DFT results

When Ni3S2 (Cmcm) is calculated with r2SCAN, the unit cell dimension a is 3.205 Å, the b lattice parameter is 11.06 Å, the cell length c is 6.780 Å, the mass per unit volume is 6.637 g/cc and the ⟨dNN⟩ is 2.280 Å. In experiments on Ni3S2 (heazlewoodite, R32), the density is 5.82 g/cm³ (directly measured, natural mineral). When Hf2Pt2S3Se5 (P3m1, No. 156) (at 8 GPa) is calculated with HSE12s, the calculated VBM–CBM gap is 0.0 eV. When Hf2ReRh (P4/mmm) is calculated with r2SCAN-L, the N(E) within ~0.2 eV of EF is 0.319 states/eV per atom. When Ta2N (P-31m) (+0.75% biaxial strain in the (0001) plane) is calculated with LDA, the N(E) within ~0.2 eV of EF is 0.349 states/eV per atom, the total energy per atom referenced to zero strain is 2.058 meV/atom and the avg. in-plane stress (+ = tension) is 3.629 GPa. When Ag3In2Sn2 (I4mm) is calculated with PET-OMat-S (machine-learned potential), the volume is 23 Å³ per atom. When Ta2Cr2AlC3 (P63/mmc, No. 194) is calculated with r2SCAN, the N(E) within ~0.4 eV of EF is 0.234 states/eV per atom, the spin polarization around the Fermi energy is 1.29 % and the highest spin magnetic moment among all atomic sites is 1.707 Bohr magnetons. We ran non-SCC DFTB (tight binding) on low cristobalite (silicon(IV) oxide) and found that its volume is 14 Å³ per atom. As measured, SiO2 (P41212) has a volume of 14.27 Å³/atom (296 K, diffraction). When Tl4IrS4 (C2/m, No. 12) is calculated with PBEsol+SOC, the N(E) within ~0.2 eV of EF is 0.451 states/eV per atom. When delafossite AgScO2 (R-3m, No. 166) is calculated with HSE06, the volume is 14 Å³ per atom. When In2Ga3As3Sb2 (R3m) is calculated with PET-OMAD-S (machine-learned potential), the volume is 27 Å³ per atom. We ran LDA on Cr7Sn (Pm-3, No. 200) and found that its lowest Γ-point phonon frequency excluding acoustic modes (imaginary reported as negative) is 136.4 cm⁻¹. We ran BEEF-vdW on Fe3Pt (P2/m, No. 10) (on the lattice of Fe3Ni) and found that its N(E) within ~0.2 eV of EF is 0.748 states/eV per atom, its mean Fermi velocity ⟨vF⟩ is 3.565 10⁵ m/s, its spin polarization around the Fermi energy is -42.03 % and its highest spin magnetic moment among all atomic sites is 2.648 Bohr magnetons. In experiments on unstrained Fe3Pt (Pm-3m), the ordered moment is 2.7 μB (for Fe). When Cu2ZnGeSTe3 (Amm2, No. 38) (at 3 GPa) is calculated with PBEsol, the N(E) within ~0.4 eV of EF is 0.308 states/eV per atom. We ran GFN1-xTB (tight binding) on ZrMo3S8 (Imm2, No. 44) (remark: doubtful: it relaxed to a cell whose proportions differ from the given one's by over 8%) and found that its volume is 19 Å³ per atom. When La3Mg4Lu (P4/mmm, No. 123) is calculated with rev-vdW-DF2, the N(E) within ~0.2 eV of EF is 1.035 states/eV per atom. We ran r2SCAN on Sr2Ca2Ga3GeN4 (Pm, No. 6) (on the lattice of Sr2Ca2Si3GeN4) and found that its N(E) within ~0.4 eV of EF is 0.171 states/eV per atom.